Simulation summary

[BLYP] β-sodium ferrite (remark: in its own antiferromagnetic order): magnetic moment per atom = 0.00 Bohr magnetons per atom [experiment: NaFeO2 (R-3m): saturation moment per atom = 1.25 μB (in a saturating field, pulsed-field magnetization to 25 T)]
[BEEF-vdW] full-Heusler Co₂GaV: magnetic moment per atom = 0.50 Bohr magnetons per atom [experiment: saturation moment per atom = 0.487 μB (L2_1)]
[LDA] CoFe₂Ga (No. 216): magnetic moment per atom = 1.18 Bohr magnetons per atom [experiment: CoFe2Ga (L2_1, Fm-3m): saturation moment per atom = 1.27 μB]
[BLYP] cerium monosilicide (CeSi) (No. 62): magnetic moment per atom = 0.48 Bohr magnetons per atom [experiment: saturation moment per atom = 0.875 μB (orthorhombic FeB-type, single crystal)]
[r2SCAN] tetragonal CsO2 (I4/mmm): magnetic moment per atom = 0.01 Bohr magnetons per atom
[rev-vdW-DF2] paramelaconite (Cu₄O₃) (remark: in its own antiferromagnetic order): magnetic moment per atom = 0.00 Bohr magnetons per atom
[LAK] hcp lutetium: magnetic moment per atom = 0.61 Bohr magnetons per atom
[AM05] NbMn2 (P63/mmc): magnetic moment per atom = 0.00 Bohr magnetons per atom
[revPBE] copper iron selenide (CuFeSe₂) (No. 111) (remark: in its own antiferromagnetic order): magnetic moment per atom = 0.00 Bohr magnetons per atom
[MS2] L12 FePt₃ (No. 221) (remark: in its own antiferromagnetic order): magnetic moment per atom = 0.00 Bohr magnetons per atom [experiment: Fe0.25Pt0.75 (alloy, Fm-3m): saturation moment per atom = 0.94 μB (4.2 K, magnetization)]
[r2SCAN+D4] helvine (Be₃Mn₄O₁₂SSi₃) (remark: in its own antiferromagnetic order): magnetic moment per atom = 0.00 Bohr magnetons per atom
[vdW-DF2] molybdenum tribromide (MoBr₃) (No. 59) (remark: in its own antiferromagnetic order): magnetic moment per atom = 0.00 Bohr magnetons per atom
[BLYP] SrFe2As2 (I4/mmm) (remark: in its own antiferromagnetic order): magnetic moment per atom = 0.00 Bohr magnetons per atom
[vdW-DF-cx] theta-Al₁₃Fe₄ (No. 12): magnetic moment per atom = 0.00 Bohr magnetons per atom
[r2SCAN-L] rock-salt CrN (Fm-3m) (remark: in its own antiferromagnetic order): magnetic moment per atom = 0.00 Bohr magnetons per atom
[vdW-DF2] Nd3Ni13B2 (P6/mmm) (remark: 4f moments left out): magnetic moment per atom = 0.07 Bohr magnetons per atom [experiment: Nd3Ni13B2 (phase not stated): saturation moment per atom = 0.381 μB (4.2 K, at 9 T)]
[B3LYP] L10 iron platinum (No. 123): magnetic moment per atom = 1.81 Bohr magnetons per atom [experiment: net moment = 1.7 μB/atom]
[r2SCAN+D4] La₃Si₂ (No. 127): magnetic moment per atom = 0.14 Bohr magnetons per atom
[PBE+U] monoclinic nickel(II) tungstate (remark: in its own antiferromagnetic order): magnetic moment per atom = 0.00 Bohr magnetons per atom
[r2SCAN+U] dicalcium cuprate (Ca₂CuO₃) (No. 71) (remark: in its own antiferromagnetic order): magnetic moment per atom = 0.00 Bohr magnetons per atom
[AM05] MnPS3 (C2/m) (remark: it relaxed far from the starting structure; in its own antiferromagnetic order): magnetic moment per atom = 0.00 Bohr magnetons per atom
[r2SCAN+D3] monoclinic chromium monosulfide (remark: D3 may have made this false; in its own antiferromagnetic order): magnetic moment per atom = 0.00 Bohr magnetons per atom
[PBEsol] orthoferrite TmFeO₃ (remark: in its own antiferromagnetic order; 4f moments left out): magnetic moment per atom = 0.00 Bohr magnetons per atom
[r2SCAN+D4] GaTi₂ (No. 194): magnetic moment per atom = 0.25 Bohr magnetons per atom
[LDA] spinel manganese thiochromite (No. 227): magnetic moment per atom = 0.14 Bohr magnetons per atom [experiment: saturation moment per atom = 0.181 μB (spinel, 4.2 K, at 10 kOe)]
[rVV10] zircon-type yttrium chromate(V): magnetic moment per atom = 0.17 Bohr magnetons per atom
[LAK] 1T-vanadium diselenide: magnetic moment per atom = 0.35 Bohr magnetons per atom
[HSEsol] KFeO2 (Pbca) (remark: in its own antiferromagnetic order): magnetic moment per atom = 0.00 Bohr magnetons per atom
[r2SCAN0] CuAl2O4 (Fd-3m) (remark: in its own antiferromagnetic order): magnetic moment per atom = 0.00 Bohr magnetons per atom
[PBE+D3] fcc Ir (Fm-3m): magnetic moment per atom = 0.00 Bohr magnetons per atom
[r2SCAN] hexagonal InSc₃: magnetic moment per atom = 0.47 Bohr magnetons per atom [experiment: saturation moment per atom = 0.05 μB]
[AM05] terbium manganite (TbMnO₃) (No. 62) (remark: in its own antiferromagnetic order; 4f moments left out): magnetic moment per atom = 0.00 Bohr magnetons per atom